First-principles data

crystal & space group & method & remark & volume per atom [Å^3/atom] & experiment \\
\hline
rock-salt TmAs & - & revPBE & - & 24.1 & volume = 23.28 Å³/atom (diffraction) \\
Heusler SnMnPd$_{2}$ & - & revPBE & - & 16.9 & volume = 16.25 Å³/atom (diffraction) \\
SrNa$_{2}$GeS$_{4}$ & R3c, #161 & HSEsol & - & 22.8 & volume = 23.15 Å³/atom (296 K, diffraction) \\
NbCuCs$_{2}$Se$_{4}$ & Fddd, #70 & PBE0 & - & 35.0 & volume = 33.39 Å³/atom (293 K, diffraction) \\
CsCl-type MgLa & - & vdW-DF-cx & - & 30.2 & volume = 31.29 Å³/atom (diffraction) \\
Na$_{6}$Si$_{3}$OS$_{8}$ & P2$_{1}$/c, #14 & r2SCAN+D3 & - & 21.1 & - \\
CuBiOSe & P4/nmm, #129 & BLYP & - & 19.1 & - \\
half-Heusler SnNiTi & - & r²SCAN & - & 17.2 & volume = 17.44 Å³/atom (diffraction) \\
Ti$_{10}$SrBa$_{9}$O$_{30}$ & P4, #75 & HSEsol & - & 12.4 & - \\
PtCaO$_{3}$ & Cmcm, #63 & PBEsol, at 300 K with vibrations, on the crystal relaxed again in that & - & 11.4 & volume = 11.40 Å³/atom (diffraction) \\
Al$_{2}$ZnO$_{4}$ spinel & - & r2SCAN+D3 & - & 9.3 & volume = 9.44 Å³/atom (diffraction) \\
AgTlSe$_{2}$ & P$\bar{3}$1m, #162 & rev-vdW-DF2 & - & 28.4 & volume = 28.01 Å³/atom (diffraction) \\
CdI2-type VCl$_{2}$ & - & PET-OMATPES (a learned potential that was trained on r2SCAN), at its own relaxed structure and not DFT's & - & 23.2 & - \\
Ni3Sn-type Al$_{3}$La & - & r²SCAN & - & 22.5 & - \\
tetragonal U$_{3}$Si & - & PBE0 & - & 18.6 & volume = 19.77 Å³/atom (diffraction) \\
cubic CoO & Fm$\bar{3}$m, #225 & PBE+D3 & D3 may have made this false & 9.7 & volume = 9.68 Å³/atom (diffraction) \\
B11 TiAu & P4/nmm & vdW-DF2 & - & 18.6 & TiAu (Pm-3m): volume = 17.23 Å³/atom (diffraction) \\
TiAl3-type Pt$_{3}$V & - & PBE+D3 & - & 14.5 & volume = 14.36 Å³/atom (diffraction) \\
spinel Co$_{2}$ZnO$_{4}$ & - & GGA-PBEsol & - & 9.3 & - \\
B20 RuGe & P2$_{1}$3, #198 & PET-MAD (a learned potential that was trained on r2SCAN), at its own relaxed structure and not DFT's & - & 14.4 & - \\
InHg$_{7}$S$_{6}$Cl$_{5}$ & P$\bar{1}$, #2 & rVV10 & - & 26.2 & volume = 25.02 Å³/atom (293 K, diffraction) \\
RbTiO(PO4) & Pna21 & revPBE+D3 & - & 14.1 & volume = 14.00 Å³/atom (diffraction) \\
L12 Al$_{3}$U & - & B3LYP & - & 20.6 & volume = 19.23 Å³/atom (diffraction) \\
orthorhombic perovskite FeTbO$_{3}$ & - & B3LYP & - & 11.6 & volume = 11.39 Å³/atom (diffraction) \\
cubic perovskite MnTlCl$_{3}$ & Pm$\bar{3}$m, #221 & revTPSS & - & 24.9 & - \\
Ca$_{4}$LaO$_{10}$B$_{3}$ & Cm, #8 & revPBE & - & 13.6 & volume = 13.01 Å³/atom (diffraction) \\
CsTbCdSe3 & Cmcm & r²SCAN & - & 32.2 & volume = 31.23 Å³/atom (153 K, diffraction) \\
Er2CdS4 & Fd-3m & HSE & - & 24.9 & volume = 24.42 Å³/atom (diffraction) \\
Cr7C3 & Pnma & optB88-vdW & - & 9.4 & volume = 9.63 Å³/atom (diffraction) \\
Cu$_{3}$Ba$_{2}$NaS$_{5}$ & C2/m, #12 & BEEF-vdW & - & 22.1 & volume = 21.12 Å³/atom (150 K, diffraction) \\
hcp Lu & - & PBE+D3 & - & 27.8 & volume = 29.50 Å³/atom (diffraction) \\
γ'-MoC & P6$_{3}$/mmc, #194 & LAK & - & 10.7 & - \\